Benchmark for C5H15NO6P2 (P-1)

Volume
- calculated, r2SCAN+rVV10: 8.39 Å³/atom
- lab: 8.92 Å³/atom (293 K, diffraction)